Computed values

| Compound | Symmetry | System | Functional | net spin moment [Bohr magnetons per atom] | observed |
|---|---|---|---|---|---|
| MnAl$_2$TiO$_6$ | R3 | - | DFT (PBE) | 0.50 | - |
| WMoBi2Br2 | P-6m2 | - | rev-vdW-DF2 | 0.09 | - |
| MgCd$_2$CuO$_4$ | P3m1 | - | DFT-LDA | 0.00 | - |
| Fe | Im-3m | started as Fmmm | DFT (PBEsol) | 2.17 | saturation moment per atom 2.2 μB (bcc) |